First-principles data

ordered WS<sub>0.5</sub>Se<sub>1.5</sub> (#10), sheet, 2 layers by GLLB-SC (remark: doubtful) -> harmonic average of the effective mass of holes over crystal directions 0.443 mₑ
ordered PtSn<sub>0.5</sub>Si<sub>0.5</sub> (#31), (100) facet, 7.2 Å film by GGA-PBEsol -> work function φ 4.7 eV
In6SbAs2P3 (P31m), (10-10) surface, 6.5 Å film by revPBE+D3(BJ) (remark: doubtful: it includes the strain energy of another functional's geometry) -> E<sub>surf</sub> 0.8 J/m^2
MgO (#225), neutral lithium interstitial, 54-atom cell, Mg-rich by GGA-PBE -> formation energy 4.9 eV
rock-salt SnSe (#225), (001) facet, 15.0 Å film by r²SCAN -> ionisation energy 4.0 eV; vs experiment: SnSe (orthorhombic (GeS-type, Pnma)): ionisation energy = 4.92 eV ((100) face, XPS secondary cut-off)
Co<sub>3</sub>Pd (#221) by GGA-PBE -> net spin moment 1.4 μ_B/atom
MgCdCl2Br2 (Cm), sheet, 2 layers by PBE+D3(BJ) -> average nearest-neighbor distance 2.599 Å, height difference Δz between the highest and lowest atoms 9.329 Å, average layer-to-layer distance 6.160 Å
AgInBr<sub>4</sub> (#14) by r²SCAN -> mass density 5.097 g/cc, average nearest-neighbor distance 2.676 Å, cell parameter a 7.956 Å, b-axis lattice constant 6.464 Å, unit cell dimension c 7.769 Å, β (conventional cell) 117.8 °
Sc<sub>2</sub>BC<sub>2</sub> (#69) by DFT-LDA -> density of states within about 0.4 eV of the Fermi energy 0.371 states/eV per atom
rock-salt PbSe, (001) facet, 15.3 Å film by HSE03 -> ionisation energy 4.6 eV
3R-MoSSe (#160), sheet, 3 layers by r²SCAN+rVV10 (remark: doubtful) -> E<sub>vac</sub> − E<sub>CBM</sub> 5.5 eV
SnBi<sub>2</sub>S<sub>3</sub> (#71) by GGA-PBE -> density of states within about 0.4 eV of the Fermi energy 0.429 states/eV per atom
L10 AuCu (#123), (110) facet, 6.0 Å film by RPBE -> work function φ 4.4 eV
TaRuO4 (Cmmm), (100) surface, 12.8 Å film by GGA-PBE -> work function φ 4.7 eV
L12 TiPt3 (Pm-3m), Ni substituting for Pt, 1 in 24 by GGA-PBEsol (remark: doubtful) -> density of states within about 0.4 eV of the Fermi energy 0.547 states/eV per atom
ordered BiBr<sub>0.5</sub>I<sub>2.5</sub> (#8), sheet, 4 layers by PET-OMat-S+D3(BJ) (machine-learned potential) -> cleavage energy E<sub>cl</sub> 0.2 J/m^2
ZrSn3S8 (C2/m), neutral S vacancy (site 1 of 4), 24-atom cell by DFT-LDA -> total spin magnetic moment of the cell 0.000 Bohr magnetons, highest spin moment of any atom 0.000 Bohr magnetons
hexagonal diamond Si (P63/mmc), (0001) surface, 6.4 Å film, hydrogen-capped by GGA-PBEsol -> ionisation energy 4.6 eV
TaMoSSe<sub>3</sub> (#156), arsenic on the selenium site (site 2 of 3), 1 in 12 by PBE+D3(BJ) -> ΔE<sub>sub</sub> 1.3 eV
HfZr<sub>2</sub>TiS<sub>4</sub>O<sub>4</sub> (#5) by GGA-PBEsol (remark: doubtful: the cell and its end members may not have kept one structure) -> energy relative to the composition-weighted average of HfZr<sub>2</sub>TiO<sub>8</sub> and HfZr<sub>2</sub>TiS<sub>8</sub> in their C222 forms 196.3 meV/atom
LiAg<sub>3</sub>Se<sub>2</sub> (#12) by GGA-PBEsol -> mass density 6.785 g/cc, average nearest-neighbor distance 2.619 Å, cell parameter a 15.33 Å, b-axis lattice constant 4.140 Å, unit cell dimension c 8.688 Å, β (conventional cell) 119.8 °
ordered InSe<sub>0.5</sub>S<sub>0.5</sub> (#160) by BLYP+D3 -> minimum optical phonon frequency ω<sub>min</sub> at the Γ point (imaginary modes negative) 46.75 cm⁻¹
CaGa<sub>4</sub>O<sub>7</sub> (#15) by HSE06@PBE -> calculated bandgap energy 4.2 eV
GaAlNAs (P3m1) by GGA-PBEsol -> average volume per atom 16 Å^3/atom